Calculated properties

According to r²SCAN, V4O7 (space group P-1) has a heat of formation of -2.67 eV per atom. As measured, it has a formation enthalpy of -2657 kJ/mol (298 K).

At the rVV10 level, thorianite (thorium dioxide) shows a single-crystal elastic constant C33 of 343 GPa, a single-crystal elastic constant C44 of 70.2 GPa and a single-crystal elastic constant C66 of 70.2 GPa. When it is measured, the C44 is 79.7 GPa (cubic, single crystal, 298 K).

At the r²SCAN level, colquiriite-type LiSAF shows a bulk modulus B of 66 GPa.

According to HSE06, CdFe2O4 spinel ferrite has a lattice constant a of 8.712 Å. As measured, it has a = 8.69 Å (cF56).

At the MACE-MPA-0 (a learned potential that was trained on PBE), at its own relaxed structure and not DFT's level, Th2S3 (thorium sesquisulfide) (space group Pnma) shows a cell volume per atom of 23.2 A^3/atom. Experiment gives it a volume of 23.61 Å³/atom (diffraction).

According to GGA-PBE, Eu9MgB20O41S2 (space group P6_3/m) has a magnetic moment of 0.78 μB/atom.

At the vdW-DF2 level, cubic Cs2KMnF6 shows a magnetic moment of 0.40 μB/atom.

According to r²SCAN0, dolomite CaMg(CO3)2 (space group R-3) has a total (electronic + ionic) dielectric constant of 7.1. As measured, it has a static permittivity of 6.8 (dolomite).

According to SCAN, diamond (carbon) has a lattice constant a of 3.552 Å. In experiments on it, a = 3.57 Å (diamond, experimental reference value).

At the r²SCAN level, sanbornite (barium disilicate) shows a heat of formation of -3.17 eV per atom. As measured, it has a formation enthalpy of -609 kcal/mol (298 K).

According to PBE+D3, the Y-Cu compound YCu2 (space group Imma) has an effective isotropic shear modulus μ of 24.6 GPa, a Young's modulus of a randomly oriented polycrystal of 67.7 GPa, an isotropic Poisson's ratio of 0.379, a single-crystal elastic constant C11 of 144 GPa, a single-crystal elastic constant C12 of 64.9 GPa and a single-crystal elastic constant C13 of 94.6 GPa.

According to PBEsol+U, on the crystal relaxed again in that, with a U of 7 eV on Cu, T′-neodymium cuprate (remark: the highest polar mode's) has a transverse optical phonon frequency at the Γ point of 503 cm⁻¹.

At the B3LYP level, Mg7Si4O14(OH)2 (space group C2) shows a heat of formation of -2.84 eV per atom.

According to BEEF-vdW, with its ensemble's spread, the Pd-In compound Pd2In3 (space group P-3m1) has a heat of formation of -0.43 eV per atom. Experimentally, it has a formation enthalpy of -276.1 kJ/mol (powder, 320 K, tin solution calorimetry).

At the rVV10 level, matlockite-type SrClF (space group P4/nmm) shows a single-crystal elastic constant C33 of 79.1 GPa, a single-crystal elastic constant C44 of 27.7 GPa and a single-crystal elastic constant C66 of 30.8 GPa. As measured, SrClF (P4/nmm) has a C33 of 76.8 GPa (ultrasonic and Brillouin scattering), a C44 of 28.7 GPa (ultrasonic and Brillouin scattering) and a C66 of 31.5 GPa (ultrasonic and Brillouin scattering).

According to HSE06+D3, CuCd(SeO3)2 (space group P21/c) has a lattice constant a of 7.474 Å, a b-axis lattice constant of 10.301 Å, a unit-cell parameter c of 7.208 Å and a unit cell parameter beta of 94.10 deg.